compound  space group  system  expt.  method  V/N [Å^3/atom]
rocksalt CaS  -  +1.5% biaxial strain in the (001) plane  unstrained CaS (Fm-3m): volume 23.03 Å³/atom (diffraction)  PET-OMAD-S+D3(BJ) (machine-learned potential)  22.0
orthorhombic BN  Fmm2  +3% biaxial strain in the (010) plane  unstrained BN (F-43m): volume 5.91 Å³/atom (diffraction)  rev-vdW-DF2  9.5
cubic intermetallic AuCuAl  F-43m  -  -  PBEsol  16.3
cubic Rb₄I₃F  Pm-3m  -  -  PET-OMAD-S (machine-learned potential)  44.2